Calculated properties

Crystal, Symmetry, Method, Result, experiment
AgHg2Cu3, P-3m1, PET-OMat-S (machine-learned potential), elastic constant C44 17.80 GPa; Poisson's ratio (Hill average) 0.408; longitudinal speed of sound in a polycrystal 3.197 km/s; transverse speed of sound in a polycrystal 1.262 km/s; elastic Debye temperature 168.8 K, -
cubic Cu3In, Pm-3m, r²SCAN, elastic constant C44 71.21 GPa; Poisson's ratio (Hill average) 0.359; longitudinal speed of sound in a polycrystal 4.481 km/s; transverse speed of sound in a polycrystal 2.103 km/s; elastic Debye temperature 293.4 K, -
TaVNi2Al2, P-4m2, MACE-MPA-0 (machine-learned potential), elastic constant C44 43.26 GPa; Poisson's ratio (Hill average) 0.337; longitudinal speed of sound in a polycrystal 5.374 km/s; transverse speed of sound in a polycrystal 2.664 km/s; elastic Debye temperature 357.9 K, -
LuIrCoIn, F-43m, HSE, elastic constant C44 104.0 GPa; Poisson's ratio (Hill average) 0.259; longitudinal speed of sound in a polycrystal 4.514 km/s; transverse speed of sound in a polycrystal 2.574 km/s; elastic Debye temperature 332.8 K, -
rhombohedral CuInAl3GaS8, R3m, SevenNet-0 (machine-learned potential), elastic constant C44 23.69 GPa; Poisson's ratio (Hill average) 0.342; longitudinal speed of sound in a polycrystal 5.733 km/s; transverse speed of sound in a polycrystal 2.810 km/s; elastic Debye temperature 352.7 K, -
tetragonal Ni3In, I4/mmm, PET-OMat-S (machine-learned potential), elastic constant C44 80.39 GPa; Poisson's ratio (Hill average) 0.349; longitudinal speed of sound in a polycrystal 4.928 km/s; transverse speed of sound in a polycrystal 2.376 km/s; elastic Debye temperature 338.4 K, "Ni3In (P63/mmc): Debye temperature = 297 K (single crystal, calorimetric, low-temperature specific heat)"
trigonal In6P2AsSb3, P3m1, GGA-PBEsol, elastic constant C44 19.10 GPa; Poisson's ratio (Hill average) 0.297; Vickers hardness (empirical estimate) 3.551 GPa; longitudinal speed of sound in a polycrystal 3.872 km/s; transverse speed of sound in a polycrystal 2.080 km/s; elastic Debye temperature 221.8 K, -
trigonal MgLaAu2Zn2, P-3m1, SevenNet-0 (machine-learned potential), elastic constant C44 9.71 GPa; Poisson's ratio (Hill average) 0.402, -